r2SCAN+U run on SrCaMnP2O8 (P-1) finished: volume per atom = 13 Å^3/atom
DFT (r2SCAN) run on Ti3CO3 (P21/m) finished: CIE L* = 59, CIELAB red-green coordinate a* = 15, b* value = 12, CIELAB chroma = 20
DFT (r2SCAN) run on AgPd6Ti (P4/mmm) finished: CIE L* = 86, CIELAB red-green coordinate a* = -1, b* value = 3, CIELAB chroma = 3
r2SCAN+U run on InAlVF6 (P312) finished: Curie-Weiss temperature θCW = -1.4 K
GW (G0W0@r2SCAN) run on V2Nb2SrO11 (Cm) finished: calculated energy band gap = 4.0 eV; vs lab value: band gap = 2.01 eV (powder, UV-vis diffuse reflectance)
DFT (r2SCAN) run on Al7La2 (P-3m1) finished: 5d-projected local density of states at the Fermi level per eV per lanthanum atom = 0.52, 4f-projected local density of states at the Fermi level per eV per lanthanum atom = 0.096, 3p-projected local density of states at the Fermi level per eV per aluminum atom = 0.19
r2SCAN+U run on FeLaBa2O5 (P2_1/c) finished: DOS effective mass md* of the conduction band = 11 m_0, effective conduction band density of states (300 K) = 9.5e+20 cm^-3, E(next same-spin CB) − E(lowest CB) = 0.00 eV, effective mass of a hole (m*h) = 4.8 m_0, valence-band density-of-states effective mass = 5.7 m_0, effective valence band density of states (300 K) = 3.4e+20 cm^-3
r2SCAN+rVV10 run on Bi4ZnAg3Ba2 (P-4m2) finished: 5d-projected local density of states at the Fermi level per eV per barium atom = 0.10, 4d-projected local density of states at the Fermi level per eV per silver atom = 0.028, 3d-projected local density of states at the Fermi level per eV per zinc atom = 0.002, 6s-projected local density of states at the Fermi level per eV per bismuth atom = 0.018, 6p-projected local density of states at the Fermi level per eV per bismuth atom = 0.23
DFT (r2SCAN) run on HfTa5Nb6 (Immm) finished: plasma energy ħω_p = 6.42 eV, rms band velocity at the Fermi level = 4.56 ×10⁵ m/s, ρλ = 5.83 ×10⁻¹⁶ Ω m², ħω_p,min = 5.60 eV, ωp,max = 7.16 eV, ρλ product along the best axis = 4.68 ×10⁻¹⁶ Ω m²
DFT (r2SCAN) run on Ga2Mg2Ca (C2/m) finished: resistivity–mean free path product along the worst axis = 17.4 ×10⁻¹⁶ Ω m²
r2SCAN+rVV10 run on Tl2GeBrCl3 (I4mm) finished: calculated smallest direct gap = 1.49 eV, calculated band gap with SOC = 1.42 eV
DFT (r2SCAN) run on AgPtLa6 (I4/mmm) finished: 5d-projected local density of states at the Fermi level per eV per lanthanum atom = 1.00, 4f-projected local density of states at the Fermi level per eV per lanthanum atom = 0.12, 5d-projected local density of states at the Fermi level per eV per platinum atom = 0.26, 4d-projected local density of states at the Fermi level per eV per silver atom = 0.067
DFT (r2SCAN) run on Sc4CTe2S (P2/m) finished: volume per atom = 20 Å^3/atom
DFT (r2SCAN) run on Re4ThSi2 (Pnnm) finished: unscreened intraband plasma energy = 1.99 eV, smallest eigenvalue of the unscreened plasma frequency tensor = 1.05 eV, lowest volume plasmon energy Ep = 20.12 eV, total solar absorptance of an opaque surface = 48 %, luminous transmittance T_lum for a 10 nm thin film = 18 %, width of the photon-energy range with hyperbolic dispersion = 0.00 eV
r2SCAN+U run on RhPt2CuO6 (Cmmm) finished: average QTAIM charge of Cu = 1.18 e, average QTAIM charge of Pt = 1.60 e, average QTAIM charge of Rh = 1.11 e, average QTAIM charge of O = -0.92 e
r2SCAN+rVV10 run on TiAg4Se4 (I-42m) finished: me* = 1.70 m_0